Calculated properties

## C16 Zr2Rh, neutral antisite Zr on the Rh sublattice (ZrRh), 24-atom cell, Rh-rich
r2SCAN results
energy of formation: 3.9 eV

## (010)-oriented C1 Hf3 N2 surface [Immm, no. 71], 9.1 Å film
revPBE results
WF: 2.3 eV

## (0001)-oriented β-Sn3N4 surface [P63/m, no. 176], 8.6 Å film
PBEsol results
average nearest-neighbour interatomic distance: 2.011 Å
film thickness measured between the outermost atomic centers: 7.635 Å
minimum atomic pair distance r_min: 1.955 Å

## In6 S1 Se3 Te2 [Cm, no. 8], 2D slab, 2 layers
PBE+D3(BJ) results
average nearest-neighbour interatomic distance: 2.660 Å
height difference Δz between the highest and lowest atoms: 14.23 Å
mean interlayer spacing ⟨d⟩: 8.498 Å

## Ag1 O3 Ta1 [R-3c, no. 167], neutral antisite Ag on the Ta sublattice (AgTa), 30-atom cell, from the pure elements
PBE results
energy of formation: 11.4 eV

## Ga1 Li1 S2 [I-42d, no. 122], substitutional As impurity at the S site (AsS), 1 in 16
PBE results
substitutional energy: 2.4 eV

## ordered Si0.5Ge0.5 [P3m1, no. 156]
PBEsol results
calculated bandgap: 0.4 eV
lab value: Si0.5Ge0.5 (alloy, amorphous): optical gap = 1.45 eV (film, hydrogenated a-Si,Ge:H, about 50 at.% Ge, glow discharge, Tauc plot)

## (010)-oriented Si4 Ti1 V1 surface [Amm2, no. 38], 5.2 Å film
PBE results
density of states within about 0.2 eV of the Fermi energy: 0.749 states/eV per atom

## rocksalt YBi
r2SCAN results
calculated bandgap: 0.0 eV
lab value: band gap = 0 eV (metallic, no gap)

## (100)-oriented o-HfO2 surface [Pca21, no. 29], 10.5 Å film
PBE results
IP: 7.0 eV

## (100)-oriented Ga2 Zr3 surface [P4/mbm, no. 127], 10.9 Å film
MACE-MPA-0 (machine-learned potential) results
surface energy γ: 1.8 J/m²

## B1 Li3 N2 [I41/amd, no. 141], substitutional O impurity at the N site (ON), 1 in 8
RPBE results
remark: doubtful
total spin magnetic moment of the cell: 1 Bohr magnetons

## ordered NbWTe1.5Se2.5, 2D slab
PBEsol results
average nearest-neighbour interatomic distance: 2.583 Å
height difference Δz between the highest and lowest atoms: 3.964 Å
a-axis length: 6.741 Å
unit-cell edge length b: 6.790 Å
mean bond length at the Se site for 3-fold coordination: 2.559 Å
mean bond length at the Te site for 3-fold coordination: 2.759 Å

## (11-20)-oriented C4 Nb1 Zr3 surface [R-3m, no. 166], 6.6 Å film
PBE results
surface energy γ: 3.1 J/m²

## Mo1 Ta1 [Cmmm, no. 65], neutral Ta-site vacancy (VTa), 32-atom cell, Ta-rich
SevenNet-0 (machine-learned potential) results
energy of formation: 2.5 eV

## Ge1 Sb2 Se4 [R-3m, no. 166], neutral Sb interstitial (Sb_i), 28-atom cell, from the pure elements
r2SCAN results
remark: doubtful: it includes the strain energy of another functional's geometry
energy of formation: 2.2 eV